Calculated properties

1. CuRu₃ in P4/mmm: r2SCAN meta-GGA volume per atom 13.1 A^3/atom
2. Ti2AlN in P63/mmc, +1% biaxial strain in the (0001) plane: DFT-LDA volume per atom 12.7 A^3/atom
3. CsCl-type IrGa: DFT-LDA volume per atom 13.5 A^3/atom [measured: volume = 13.55 Å³/atom (diffraction)]
4. germanium(IV) oxide in I4₁/amd: DFT (PBE) volume per atom 10.8 A^3/atom [measured: GeO2 (P42/mnm): volume = 9.26 Å³/atom (diffraction)]
5. Hf₂ZrCN₂ in P3̄m1: DFT-LDA volume per atom 11.6 A^3/atom
6. rock-salt caesium iodide: DFT-LDA volume per atom 51.9 A^3/atom [measured: CsI (Pm-3m): volume = 47.62 Å³/atom (diffraction)]
7. cuprite (red copper oxide): WC volume per atom 12.8 A^3/atom [measured: volume = 12.96 Å³/atom (diffraction)]
8. bcc elemental lithium, initially I4̄3d: r2SCAN meta-GGA volume per atom 21.0 A^3/atom [measured: volume = 21.05 Å³/atom (20 K, diffraction)]